First-principles data

Al2LiSbO6 [R3]
functional: r2SCAN+SOC
r2SCAN gap with the coupling: 4.03 eV

NbCaF7 [P2_1/m]
functional: r2SCAN+SOC
r2SCAN gap with the coupling: 5.23 eV

Ca3PBr3 [P2_1/m]
functional: r2SCAN+SOC
r2SCAN gap with the coupling: 2.10 eV

AgNaO [I4/mmm]
functional: r2SCAN+SOC
r2SCAN gap with the coupling: 1.57 eV

Ga2InLiF8 [P-3]
functional: r2SCAN+SOC
r2SCAN gap with the coupling: 3.96 eV

Cs2TiBr4Cl2 [C2/m]
functional: r2SCAN+SOC
r2SCAN gap with the coupling: 1.83 eV

BiCs5O [Immm]
functional: r2SCAN+SOC
r2SCAN gap with the coupling: 0.27 eV

NbK3Te2S2 [Fmm2]
functional: r2SCAN+SOC
r2SCAN gap with the coupling: 1.55 eV

Cd2As3I [C2/c]
functional: r2SCAN+SOC
r2SCAN gap with the coupling: 1.12 eV

Cu3AuS2 [R-3m]
functional: r2SCAN+SOC
r2SCAN gap with the coupling: 1.56 eV

magnesium selenate [I-4]
functional: r2SCAN+SOC
r2SCAN gap with the coupling: 5.01 eV

Cs2RbSr2Br7 [I4/mmm]
functional: r2SCAN+SOC
r2SCAN gap with the coupling: 4.74 eV

Ba2Ca2BiSbO [I4mm]
functional: r2SCAN+SOC
r2SCAN gap with the coupling: 0.24 eV

barium aluminum oxide [Ama2]
functional: r2SCAN+SOC
r2SCAN gap with the coupling: 4.54 eV
experiment: BaAl2O4 (P63): optical gap = 6.5 eV (roughly, at 10 K, by ultraviolet excitation spectroscopy, on a powder)

Ba4AsPBr2 [P2/m]
functional: r2SCAN+SOC
r2SCAN gap with the coupling: 1.35 eV

Hf3Rb2OF12 [R-3m]
functional: r2SCAN+SOC
r2SCAN gap with the coupling: 6.99 eV